{"formula": "Mn2Cr2C", "sg": "No. 123", "xc": "vdW-DF", "average DOS within approximately ±0.2 eV of the Fermi level [states/eV per atom]": 1.208}
{"formula": "ZnPbSeTe", "sg": "No. 160", "xc": "DFT-PBE", "average DOS within approximately ±0.2 eV of the Fermi level [states/eV per atom]": 0.098}
{"formula": "Os", "sg": "No. 194", "case": "(0001) plane strained biaxially by +0.75%", "xc": "DFT-r2SCAN", "average DOS within approximately ±0.2 eV of the Fermi level [states/eV per atom]": 0.558, "average electron speed at the Fermi level [10⁵ m/s]": 8.130, "strain energy per atom [meV atom⁻¹]": 4.313, "direction-averaged in-plane stress σip (positive for tension) [GPa]": 6.448}
{"formula": "TaLi3Te4", "sg": "No. 221", "xc": "LAK", "average DOS within approximately ±0.2 eV of the Fermi level [states/eV per atom]": 0.622}
{"formula": "Ir4ScGd", "sg": "No. 216", "xc": "DFT-r2SCAN", "average DOS within approximately ±0.2 eV of the Fermi level [states/eV per atom]": 0.574, "near-EF spin polarization [%]": 7.40, "largest local magnetic moment (spin contribution) [Bohr magnetons]": 6.823}
{"formula": "Co2Rh3Ru", "sg": "No. 12", "case": "(001) plane strained biaxially by +2.4%", "xc": "DFT-PBE", "average DOS within approximately ±0.2 eV of the Fermi level [states/eV per atom]": 1.459, "near-EF spin polarization [%]": -4.87, "largest local magnetic moment (spin contribution) [Bohr magnetons]": 1.448}
{"formula": "InGaN2", "sg": "No. 166", "case": "at the lattice parameters of ScInN2", "xc": "WC", "remark": "doubtful", "average DOS within approximately ±0.2 eV of the Fermi level [states/eV per atom]": 0.053}
{"formula": "ReMoS4", "sg": "No. 187", "case": "external pressure of 0.5 GPa", "xc": "DFT-PBEsol", "average DOS within approximately ±0.2 eV of the Fermi level [states/eV per atom]": 0.541}
{"formula": "V2ZrSSe5", "sg": "No. 156", "case": "(0001) plane strained biaxially by -2.4%", "xc": "DFT (LDA)", "average DOS within approximately ±0.2 eV of the Fermi level [states/eV per atom]": 0.620, "near-EF spin polarization [%]": -0.42, "largest local magnetic moment (spin contribution) [Bohr magnetons]": 0.429}
{"formula": "Mo3VN4", "sg": "No. 164", "xc": "LAK", "average DOS within approximately ±0.2 eV of the Fermi level [states/eV per atom]": 0.416}
{"formula": "Ti2CN", "sg": "No. 166", "case": "+2.4% [1-100] uniaxial strain, lateral dimensions fixed", "xc": "DFT-PBE", "average DOS within approximately ±0.2 eV of the Fermi level [states/eV per atom]": 0.348, "average electron speed at the Fermi level [10⁵ m/s]": 5.738, "strain energy per atom [meV atom⁻¹]": 8.557, "uniaxial stress (tension positive) [GPa]": 11.57}
{"formula": "AlNbB4", "sg": "No. 47", "case": "(100) plane strained biaxially by -1.2%", "xc": "r2SCAN+rVV10", "average DOS within approximately ±0.2 eV of the Fermi level [states/eV per atom]": 0.200}
{"formula": "BP", "sg": "No. 187", "xc": "r2SCAN+rVV10", "average DOS within approximately ±0.2 eV of the Fermi level [states/eV per atom]": 0.296, "average electron speed at the Fermi level [10⁵ m/s]": 14.98}
{"formula": "Fe3SeO6", "sg": "No. 146", "xc": "DFT-PBEsol", "average DOS within approximately ±0.2 eV of the Fermi level [states/eV per atom]": 0.996, "near-EF spin polarization [%]": -18.81, "largest local magnetic moment (spin contribution) [Bohr magnetons]": 3.645}
{"formula": "AuMn2", "sg": "No. 139", "observed": "ordered moment = 4 μB (for Mn, roughly, by neutron diffraction, on a powder)", "xc": "DFT-PBE", "remark": "not the ground state", "average DOS within approximately ±0.2 eV of the Fermi level [states/eV per atom]": 0.658, "average electron speed at the Fermi level [10⁵ m/s]": 4.170, "near-EF spin polarization [%]": -8.37, "largest local magnetic moment (spin contribution) [Bohr magnetons]": 3.354}
{"formula": "Ir3Fe", "sg": "No. 221", "xc": "DFT-PBEsol", "remark": "not the ground state", "average DOS within approximately ±0.2 eV of the Fermi level [states/eV per atom]": 1.492, "average electron speed at the Fermi level [10⁵ m/s]": 2.868, "near-EF spin polarization [%]": 24.47, "largest local magnetic moment (spin contribution) [Bohr magnetons]": 2.354}
{"formula": "Co3Mn", "sg": "No. 221", "case": "at the lattice parameters of IrCo3", "xc": "DFT-PBE", "average DOS within approximately ±0.2 eV of the Fermi level [states/eV per atom]": 1.594, "average electron speed at the Fermi level [10⁵ m/s]": 2.394, "near-EF spin polarization [%]": -21.86}
{"formula": "Cu", "sg": "Fm-3m", "observed": "shear modulus = 48 GPa (polycrystal, 293 K), Young's modulus = 129.8 GPa (isotropic), C11 = 168.4 GPa (cubic, single crystal, 298 K), C12 = 121.4 GPa (single crystal, 300 K)", "xc": "DFT-r2SCAN", "average DOS within approximately ±0.2 eV of the Fermi level [states/eV per atom]": 0.284, "average electron speed at the Fermi level [10⁵ m/s]": 11.51, "Hill shear modulus [GPa]": 56.10, "VRH Young's modulus [GPa]": 150.9, "elastic constant C11 [GPa]": 199.0, "elastic constant C12 [GPa]": 143.4}
{"formula": "L12 Pt3Mn", "xc": "DFT-r2SCAN", "average DOS within approximately ±0.2 eV of the Fermi level [states/eV per atom]": 0.710, "average electron speed at the Fermi level [10⁵ m/s]": 4.589, "near-EF spin polarization [%]": 20.98, "Hill shear modulus [GPa]": 96.41, "VRH Young's modulus [GPa]": 253.6, "elastic constant C11 [GPa]": 321.5}
{"formula": "NiW", "sg": "No. 123", "xc": "LDA+SOC", "average DOS within approximately ±0.2 eV of the Fermi level [states/eV per atom]": 0.920, "average electron speed at the Fermi level [10⁵ m/s]": 4.010}
{"formula": "NbHfCN", "sg": "No. 123", "xc": "DFT-r2SCAN", "average DOS within approximately ±0.2 eV of the Fermi level [states/eV per atom]": 0.340, "average electron speed at the Fermi level [10⁵ m/s]": 8.513}
{"formula": "BiFeZr2Te2", "sg": "No. 115", "case": "(001) plane strained biaxially by -3%", "xc": "DFT-PBEsol", "average DOS within approximately ±0.2 eV of the Fermi level [states/eV per atom]": 0.870, "near-EF spin polarization [%]": -8.79, "largest local magnetic moment (spin contribution) [Bohr magnetons]": 2.339, "strain energy per atom [meV atom⁻¹]": 21.21, "direction-averaged in-plane stress σip (positive for tension) [GPa]": -5.404}
{"formula": "NiMnBa2O6", "sg": "No. 123", "case": "under uniaxial strain of +1% in the [110] direction", "xc": "DFT-PBEsol", "average DOS within approximately ±0.2 eV of the Fermi level [states/eV per atom]": 0.962, "near-EF spin polarization [%]": 3.56, "largest local magnetic moment (spin contribution) [Bohr magnetons]": 2.317}
{"formula": "SnMoS2Se2", "sg": "No. 156", "xc": "DFT-r2SCAN", "remark": "doubtful", "average DOS within approximately ±0.2 eV of the Fermi level [states/eV per atom]": 0.226}